How well do first-principles methods describe Ag2VO3F (P21/c)?

Volume
- calculated, r²SCAN: 13 Å³/atom
- lab: 13.13 Å³/atom (153 K, diffraction)